Calculated properties

r2SCAN meta-GGA gives orthorhombic ordered Cs0.5Rb0.5Se [Pmc21, orthorhombic] a formation energy of -1.12 eV/atom. r2SCAN meta-GGA gives monoclinic Cd3Sc3As3SeS2 [Cm, monoclinic] a formation energy of -1.00 eV/atom. DFT (PBEsol) gives trigonal MoTaNbC3 [P-3m1, trigonal] a formation energy of -0.42 eV/atom. PET-OMat-S (machine-learned potential) gives tetragonal ReAlPb [I4mm, tetragonal] a formation energy of 0.39 eV/atom. DFT-LDA gives SiSTe [P21/c] (remark: doubtful: it includes the strain energy of another functional's geometry) a formation energy of -0.33 eV/atom. r2SCAN meta-GGA predicts that monoclinic La3NOS2 [C2/m, monoclinic] has a formation energy of -2.67 eV/atom. HSE06 hybrid DFT gives monoclinic La3Y2Ta2O12 [Cm, monoclinic] a formation energy of -3.41 eV/atom. PET-OMAD-S (machine-learned potential) gives trigonal ordered Cd0.5Hg0.5S0.875Se0.125 [P3m1, trigonal] a formation energy of -0.40 eV/atom. PET-OMAD-S+D3(BJ) (machine-learned potential) predicts that Zn2Cd2SeS3 [P1] has a formation energy of -0.63 eV/atom. DFT (PBEsol) predicts that cubic NiSnP [F-43m, cubic] has a formation energy of -0.11 eV/atom. HSE06 hybrid DFT gives orthorhombic VMoN2 [Amm2, orthorhombic] (remark: doubtful: it includes the strain energy of another functional's geometry) a formation energy of -0.81 eV/atom. r2SCAN meta-GGA gives chalcopyrite ZnSiAs2 [I-42d, tetragonal] a formation energy of -0.28 eV/atom. As measured, it has a formation enthalpy of -92.9 kJ/mol. MS-B86bl gives La3LuS4 [Cmmm] (remark: doubtful: it includes the strain energy of another functional's geometry) a formation energy of -2.04 eV/atom. DFT (PBEsol) gives tetragonal Pt2CuAl [P4/mmm, tetragonal] a formation energy of -0.71 eV/atom. r2SCAN+SOC gives tetragonal LuZrZnCd [I4/mmm, tetragonal] a formation energy of -0.23 eV/atom. r2SCAN meta-GGA gives tetragonal AlB2N2P [I-4m2, tetragonal] a formation energy of -0.73 eV/atom. DFT (PBEsol) gives rhombohedral Mg3BeS2Se2 [R3m, rhombohedral] a formation energy of -1.12 eV/atom. DFT (PBEsol) gives trigonal NaIrS2 [P-3m1, trigonal] a formation energy of -0.76 eV/atom. DFT-LDA predicts that orthorhombic Hf3ZrCN3 [Immm, orthorhombic] (remark: doubtful: it includes the strain energy of another functional's geometry) has a formation energy of -1.92 eV/atom. MACE-MPA-0+D3(BJ) (machine-learned potential) gives monoclinic CaC2N2Se2 [C2/c, monoclinic] a formation energy of -0.38 eV/atom. MACE-MPA-0 (machine-learned potential) predicts that tetragonal CaIrPtSi2 [I-4m2, tetragonal] has a formation energy of -0.89 eV/atom. r2SCAN+SOC gives tetragonal MgYZn2Ga [I-4m2, tetragonal] a formation energy of -0.40 eV/atom. MACE-MPA-0 (machine-learned potential) gives orthorhombic MgTiO3 [Cmc21, orthorhombic] a formation energy of -3.01 eV/atom. Experimentally, MgTiO3 (R-3) has a formation enthalpy of -3.26 eV/atom (298 K, Kubaschewski's thermochemical tables). r2SCAN+D3(BJ)-ATM predicts that orthorhombic NaPtPS2O2 [Ima2, orthorhombic] has a formation energy of -1.18 eV/atom. rSCAN gives orthorhombic Ru2PtAl3 [Cmmm, orthorhombic] (remark: doubtful: it includes the strain energy of another functional's geometry) a formation energy of -0.95 eV/atom. r2SCAN meta-GGA predicts that hexagonal Sc4Al3 [P6/mmm, hexagonal] has a formation energy of -0.37 eV/atom. HSE06 hybrid DFT gives HfPtNiGa [F-43m] a formation energy of -0.81 eV/atom. MS-B86bl predicts that rhombohedral Pb3Sn2Se5 [R-3m, rhombohedral] (remark: doubtful: it includes the strain energy of another functional's geometry) has a formation energy of -0.42 eV/atom. DFT (PBEsol) predicts that monoclinic ordered AgGaS0.5Te1.5 [C2, monoclinic] has a formation energy of -0.28 eV/atom. rSCAN predicts that A15 V3Ga has a formation energy of -0.22 eV/atom. MACE-MPA-0 (machine-learned potential) predicts that Mg3Hg3S4Te2 [P3m1] has a formation energy of -0.59 eV/atom. SG4 gives CaPS3 [R-3] (remark: doubtful: it includes the strain energy of another functional's geometry) a formation energy of -0.99 eV/atom.